Computed values

Crystal	Space group	Case	Method	Remark	Result	lab value
HfThSi2O8	I-4m2	-	HSE03	doubtful: it includes the strain energy of another functional's geometry	energy of mixing from ThSiO4 and HfSiO4 in the I41/amd structure 62.92 meV/atom	-
alpha-quartz GeO₂	P3₂21, trigonal	(0001)-oriented surface, slab thickness = 5.7 Å	PBE	-	electron affinity 6.30 eV	-
tetragonal ScHf₄N₅	I4/m, tetragonal	(001)-oriented surface, slab thickness = 9.0 Å	WC	-	density of states within about 0.2 eV of the Fermi level 0.295 states/eV per atom	-
rocksalt HfN	Fm-3m, cubic	oxygen substituting for nitrogen (O(N)), 1/16 substitution	PBEsol	-	lattice constant a 4.499 Å; mean distance from the doped site to its 6 nearest neighbours 2.338 Å; change in volume per atom 0.156 %	-
tetragonal LaNi₂P₂	I4/mmm, tetragonal	neutral vacant nickel site (Va(Ni)), 25-atom host supercell, chemical potentials taken from the elemental phases	rSCAN	doubtful: it includes the strain energy of another functional's geometry	formation energy 0.80 eV	-
monoclinic PtCu	C2/m, monoclinic	-	r2SCAN	-	density of states within about 0.2 eV of the Fermi level 0.620 states/eV per atom	-
Ru5Pt	P-6m2	neutral Ru vacancy (site 1 of 3), under +1.5% of biaxial strain in the (0001) plane, 24-atom cell	PBE	-	density of states within about 0.4 eV of the Fermi level 1.079 states/eV per atom	-
hexagonal ZnTe	P6₄22, hexagonal	iodine substituting for tellurium (I(Te)), 1/12 substitution	PBEsol	-	lattice constant a 4.234 Å; lattice constant c 9.812 Å; mean distance from the doped site to its 4 nearest neighbours 2.926 Å; change in volume per atom 1.597 %	-
trigonal Mg₃Bi₂	-	silver substituting for magnesium (Ag(Mg)) (6-fold site), 1/18 substitution	PBEsol	doubtful	substitution energy 1.33 eV	-
GeBi4Te7	P-3m1	-	r²SCAN+rVV10	-	calculated widest gap near the Fermi level 0.582 eV; calculated gap between filled and empty levels 0.582 eV	band gap 0.21 eV (powder, temperature dependence of resistivity in the intrinsic region)
tetragonal CeCu₂SiGe	I4mm, tetragonal	-	PBEsol	-	largest spin moment on one atom 0.419 μB	-
monoclinic LiSc₂NbO₆	Pm, monoclinic	-	SevenNet-0 (machine-learned potential)	-	elastic Debye temperature 389.1 K	-
chalcopyrite CuInS₂	-	-	PET-MAD-S 1.6+D3(BJ) (machine-learned potential)	-	formation energy -0.69 eV/atom	formation enthalpy -221.7 kJ/mol
TiSeTe	P-3m1	neutral Ti vacancy, under +1% of biaxial strain in the (0001) plane (on the ordered crystal's own axes), 24-atom cell, from the pure elements	optB88-vdW	doubtful: it includes the strain energy of another functional's geometry	formation energy 3.34 eV	-
rhombohedral C	R-3m, rhombohedral	freestanding sheet, 2L	rev-vdW-DF2	-	cleavage energy 0.39 J/m2	-
L12 PtAu₃	-	-	PBE	-	formation energy 0.05 eV/atom	-
Ag4Al	R-3m	-	r2SCAN	-	volume 16.9 Å³/atom	-
monoclinic PdNiGe₂	P2₁/m, monoclinic	-	MACE-MPA-0 (machine-learned potential)	-	formation energy -0.37 eV/atom	-
rhombohedral InGaPSb	R3m, rhombohedral	(11-20)-oriented surface, slab thickness = 4.2 Å	PW91	-	ionization potential 5.09 eV	-
beta-AuSe	C2/m, monoclinic	(010)-oriented surface, slab thickness = 3.7 Å	PBE	-	work function 3.66 eV	-
monoclinic SnPtS₂Se₂	Pm, monoclinic	freestanding sheet, 2L	PBE+D3(BJ)	doubtful	ionization potential 5.24 eV	-
rhombohedral TlGaTeS	R3m, rhombohedral	freestanding sheet, 1-layer slab	LDA	doubtful: it includes the strain energy of another functional's geometry	formation energy -0.17 eV/atom	-
cubic Ni₂Si	Fm-3m, cubic	(110)-oriented surface, slab thickness = 16.9 Å	PBE	-	density of states within about 0.2 eV of the Fermi level 0.572 states/eV per atom	-
tetragonal Co₂ZnSn	P4/mmm, tetragonal	(110)-oriented surface, slab thickness = 8.6 Å	PBE	doubtful: it includes the strain energy of another functional's geometry	surface energy 0.92 J/m2	-
hexagonal SrPd₅	P6/mmm, hexagonal	zirconium substituting for strontium (Zr(Sr)), 1/6 substitution	r2SCAN	-	density of states within about 0.4 eV of the Fermi level 0.790 states/eV per atom	-
orthorhombic VNbO₄	Imm2, orthorhombic	-	r2SCAN	-	largest spin moment on one atom 1.276 μB	-
Pd3PtSiGe3	Imm2	-	PBE	-	volume 15.8 Å³/atom	-
monoclinic TaNbW₂	C2/c, monoclinic	(001)-oriented surface, slab thickness = 6.9 Å	PBE	-	density of states within about 0.2 eV of the Fermi level 0.995 states/eV per atom	-
tetragonal TiNiSi₂	P4/mmm, tetragonal	-	PBE	doubtful: it includes the strain energy of another functional's geometry	formation energy -0.48 eV/atom	-
orthorhombic TiVO₄	Cmmm, orthorhombic	(010)-oriented surface, slab thickness = 13.2 Å	vdW-DF2	-	density of states within about 0.2 eV of the Fermi level 0.358 states/eV per atom; spin polarisation near the Fermi level 100 %; largest spin moment on one atom 1.084 μB	-
monoclinic W₃ReS₆Se₂	Cm, monoclinic	freestanding sheet, 2L	PBE+D3(BJ)	doubtful	work function 4.09 eV	-
rocksalt ZrC	-	(001)-oriented surface, slab thickness = 7.1 Å	RPBE	-	calculated band gap 0.00 eV	-